First-principles data

| Formula | Symmetry | Method | Remark | Bulk modulus [GPa] | experiment |
|---|---|---|---|---|---|
| Y6CoCu5 | Immm | MACE-MPA-0 (machine-learned potential) | - | 71 | - |
| Bi<sub>2</sub>TiHf<sub>3</sub>P<sub>2</sub> | P3m1, No. 156 | HSE06 | - | 120 | - |
| MnNa<sub>2</sub>H<sub>6</sub> | Fm-3m, No. 225 | LDA | - | 27 | - |
| NiNbZrP | P2<sub>1</sub>/m, No. 11 | PBEsol | - | 197 | - |
| tetragonal KN3 | I4/mcm | HSE06 | - | 21 | bulk modulus 18.6 GPa (powder, X-ray equation of state) |
| VMo11 | Immm | PET-MAD-S 1.6 (machine-learned potential) | - | 174 | - |
| La4Pd2Sn5 | C2/m | PET-OMAD-S (machine-learned potential) | - | 66 | - |
| Ni<sub>2</sub>YLaGe<sub>4</sub> | Amm2, No. 38 | PBEsol | - | 108 | - |
| Nb4CoIr3Pb4 | P-43m | HSE06 | - | 174 | - |
| Zn<sub>2</sub>Hg<sub>3</sub>Te<sub>5</sub> | Imm2, No. 44 | PET-OMAD-S (machine-learned potential) | - | 43 | - |
| Ir<sub>2</sub>CaO<sub>6</sub> | P-31m, No. 162 | PBEsol | doubtful | 103 | - |
| BiGaNi<sub>2</sub>Hf<sub>2</sub> | I-42d, No. 122 | PET-OMat-S (machine-learned potential) | - | 123 | - |
| germanium carbide (GeC) | P4<sub>2</sub>/mnm, No. 136 | GFN1-xTB (tight binding) | - | 152 | - |
| Ti4MoWP4 | P4/m | r2SCAN | - | 184 | - |
| SrAuBiSe3 | P21/m | PET-MAD-S 1.6+D3(BJ) (machine-learned potential) | - | 44 | - |
| Sc<sub>5</sub>AsSe<sub>5</sub> | C2/m, No. 12 | PBEsol | - | 75 | - |
| Zn<sub>3</sub>LaGe | Fmm2, No. 42 | PBEsol | - | 84 | - |
| AgZn2Ga | R3m | PBEsol | - | 89 | - |
| Sr<sub>6</sub>As<sub>2</sub>PAt<sub>3</sub> | C2/m, No. 12 | PBEsol | - | 29 | - |
| GaFeMnMo | F-43m, No. 216 | r2SCAN | - | 254 | - |
| AlCu<sub>3</sub>Ni<sub>4</sub> | I4/mmm, No. 139 | SevenNet-0 (machine-learned potential) | - | 180 | - |
| Cu<sub>2</sub>RuSc<sub>8</sub> | C2/m, No. 12 | PBEsol | - | 81 | - |
| Sc3SiC | Pm-3m | SevenNet-l3i5 (machine-learned potential) | - | 113 | - |
| Ga<sub>2</sub>AlZn<sub>3</sub>Au<sub>6</sub>Sr<sub>3</sub> | F222, No. 22 | PET-OMat-S (machine-learned potential) | - | 62 | - |